First-principles data

[r²SCAN0] CdSiP₂ (#122): theoretical E_gap = 2.79 eV [measured: band gap = 2.2 eV]
[B3LYP] V2AlC MAX phase (P63/mmc): Debye temperature = 750 K [measured: Debye temperature = 696 K (polycrystal, from elastic constants, ultrasonic speeds of sound)]
[RPBE] wolframite-type MnWO₄ (remark: the highest of several in any direction): zone-center LO phonon frequency = 806 cm^-1
[PBEsol] europium tungsten oxide Eu₂W₃O₁₂ (#15): net magnetization = 0.71 μB per atom
[HSE06+D3] wurtzite AlN (P63mc): theoretical smallest valence-to-conduction band separation at the same k-point = 5.83 eV [measured: band gap = 6.02 eV]
[r²SCAN+rVV10, with HSE06's ε∞] barium nickel fluoride BaNiF₄ (#36): static dielectric constant κ = 9.3
[PBE+D3] samarium chromium oxide SmCrO₃ (#62) (remark: 4f moments left out): m_spin(Cr) = 2.23 Bohr magnetons
[HSE06+D3] Na₂In₂GeS₆ (#9): mean atomic volume = 23.9 Å³/atom [measured: volume = 25.07 Å³/atom (293 K, diffraction)]
[B3LYP] A15 Nb₃Au: E_f = -0.10 eV atom⁻¹
[HSE06] perovskite LaInO₃, r2SCAN-optimized structure: theoretical E_gap = 4.30 eV
[PBE0] wolframite-type MgMoO₄: mean atomic volume = 10.8 Å³/atom [measured: MgMoO4 (C2/m): volume = 13.23 Å³/atom (293 K, diffraction)]
[PBE+D3] orthorhombic CoP: unit-cell edge length a = 5.010 angstrom, b lattice parameter = 3.227 angstrom, lattice parameter c = 5.477 angstrom [measured: a = 5.076, b = 3.281, c = 5.599 Å (diffraction, on the paper's own axes)]
[BLYP] γ-CuI (F-43m): ε_∞ = 6.11 [measured: electronic permittivity = 5.5 (optical dielectric constant)]
[rVV10] WOF₄ (#2): E_f = -2.70 eV atom⁻¹ [measured: WOF4 (monoclinic, C2/m): formation enthalpy = -1445 kJ/mol]
[HSE06] Pb₂NbO₂(SeO₃)₂Cl (#4): mean atomic volume = 17.3 Å³/atom [measured: volume = 16.40 Å³/atom (293 K, diffraction)]
[r²SCAN+D4] calcium zinc nitride CaZn₂N₂ (#164): mean atomic volume = 12.1 Å³/atom